Crystal; Space group; Case; Functional; Remark; Result; expt.
MgLiAgTiSe4; No. 82; -; DFT-PBEsol; -; volume 24.7 Å³ per atom; -
Al2S3; C2/m; -3% biaxial strain in the (001) plane; DD-RSH-CAM; -; calculated bandgap 4.05 eV; unstrained Al2S3 (α, P61): band gap 4.1 eV (300 K)
ordered Ta0.75Nb0.25As; No. 5; -; PET-OMAD-S (machine-learned potential); -; bulk modulus 172 GPa; -
PbCd2STe2; No. 156; -; PBEsol+SOC; -; volume 32.5 Å³ per atom; -
Hf3TiIn; No. 44; under uniaxial strain of +3% in the [100] direction; DFT (r2SCAN); -; minimum optical phonon frequency ω_min at the Γ point (imaginary modes negative) 51.72 1/cm; -
NaAgTe; F-43m; -; LDA+SOC; doubtful: the gap is so narrow that the bands may be crossed or inverted; calculated Eg^dir 0.056 eV; -
ordered Hf2In0.5Al0.5; No. 187; -; LAK; -; density of states within about 0.2 eV of the Fermi energy 0.877 states/eV per atom; -
B2 PdCu; -; biaxial ε∥ = -1%, (111) plane; HISS; -; "density of states within about 0.2 eV of the Fermi energy 0.177 states/eV per atom; mean Fermi speed 11.08 10⁵ m/s; energy difference ΔE with respect to the unstrained lattice 2.761 meV per atom; mean in-plane stress (negative in compression) -3.283 GPa"; -
MgSe2; No. 166; (0001) biaxial strain, ε∥ = +3.6%, ε⊥ = 0; hybrid DFT (HSE06); without LO-TO splitting; highest phonon wavenumber at q = 0 (without LO–TO splitting) 285 1/cm; -
Mg2EuAs2; No. 164; (0001) biaxial strain, ε∥ = -1.5%, ε⊥ = 0; CHGNet 0.3.0 (machine-learned potential); -; minimum optical phonon frequency ω_min at the Γ point (imaginary modes negative) 82.46 1/cm; -
In4Co4BiSb3; No. 215; -; AM05; -; volume 19.4 Å³ per atom; -
RuFeO3; Amm2; -; optB88-vdW; "not the ground state; doubtful: it includes the strain energy of another functional's geometry"; E_f -0.94 eV per atom; -
Cs2SrCdCl6; No. 225; -; mBEEF; -; E_f -2.20 eV per atom; -
TiSi; No. 63; -; PET-MAD-S 1.6 (machine-learned potential); -; volume 14.8 Å³ per atom; -
ordered Hf0.5Zr0.5O2; No. 13; -; PET-OMAD-S (machine-learned potential); without LO-TO splitting; highest phonon wavenumber at q = 0 (without LO–TO splitting) 775 1/cm; -
Pt2AuHg3; No. 123; P = 3 GPa; CHGNet 0.3.0 (machine-learned potential); without LO-TO splitting; highest phonon wavenumber at q = 0 (without LO–TO splitting) 135 1/cm; -
Pt2AuCu2; No. 12; -; DFT (r2SCAN); -; volume 14.4 Å³ per atom; -
In3GaAlN5; R3m; +3% biaxial strain in the (10-10) plane; DFT-PBEsol; -; "energy difference ΔE with respect to the unstrained lattice 20.64 meV per atom; mean in-plane stress (negative in compression) 7.875 GPa"; -
Ta3Ti3CN2; No. 156; -; DFT-PBEsol; -; density of states within about 0.2 eV of the Fermi energy 0.591 states/eV per atom; -
V2Pd; No. 129; -; SCAN+rVV10; -; density of states within about 0.2 eV of the Fermi energy 0.887 states/eV per atom; -
CaBi2O6; No. 162; lattice fixed to that of SrBi2O6; DFT (LDA); -; calculated bandgap 1.03 eV; -
CaIrGaSi; R3m; -; DFT-PBEsol; -; Debye temperature (elastic) 304.1 K; -
SnGe2SiO8; No. 81; -; DFT-PBEsol; -; "ρ 3.438 g/cm³; average nearest-neighbor distance ⟨dNN⟩ 1.719 Å; unit cell dimension a 5.070 Å; lattice parameter c 7.893 Å; avg. NN distance at the O site (2 neighbors) 1.771 Å"; -
KScTe2; No. 194; -; DFT-PBEsol; -; "harmonic average of the effective mass of holes over crystal directions 0.296 m₀; VRH shear modulus G 19.26 GPa; aggregate Young's modulus Y (VRH) 48.32 GPa; elastic modulus C11 58.61 GPa; elastic modulus C12 21.18 GPa"; -
hexagonal MnPtGa; P63/mmc; -; MS0; -; volume 14.7 Å³ per atom; volume 15.08 Å³/atom (diffraction)
B1 InN; -; under uniaxial strain of +1% in the [111] direction; TM; -; "density of states within about 0.2 eV of the Fermi energy 0.022 states/eV per atom; energy difference ΔE with respect to the unstrained lattice 1.007 meV per atom; tension-positive uniaxial stress 2.798 GPa"; -
BaInGe; P3m1; -; DFT (r2SCAN); -; "phonon contribution to the basal-plane electrical resistivity at 300 K 79.23 μΩ cm; phonon-induced electrical resistivity in the c direction at 300 K 108.3 μΩ cm; electron-phonon coupling constant λ 0.830; electronic mean free path ℓ at 300 K 3.185 nm"; -
Mg2Si; Fm-3m; +3% biaxial strain in the (110) plane; PBEsol+D3(BJ); -; minimum optical phonon frequency ω_min at the Γ point (imaginary modes negative) 242.1 1/cm; -
Mg3ZnSTe3; No. 160; -; DFT (r2SCAN); -; calculated bandgap 2.13 eV; -
RhPdAs; No. 129; -; DFT (r2SCAN); -; "density of states within about 0.2 eV of the Fermi energy 0.140 states/eV per atom; orientationally averaged unscreened plasma frequency 3.067 eV; intraband plasma energy for polarisation parallel to the basal plane 3.245 eV; bare c-axis plasma frequency ωp,c 2.675 eV; direction-averaged ρλ 34.24 10⁻¹⁶ Ω m²; basal-plane resistivity scaling figure of merit (ρ0λ) 30.44 10⁻¹⁶ Ω m²"; -
RbK2Br3; P-3m1; -; r²SCANh; -; calculated bandgap 5.54 eV; -
Zr2TiZn; No. 131; -; PBEsol+DMFT; -; "long-time d-shell moment in the paramagnet (maximum over sites) 0.320 μB; largest instantaneous d-electron local moment 1.717 μB; quasiparticle mass renormalisation 1.146"; -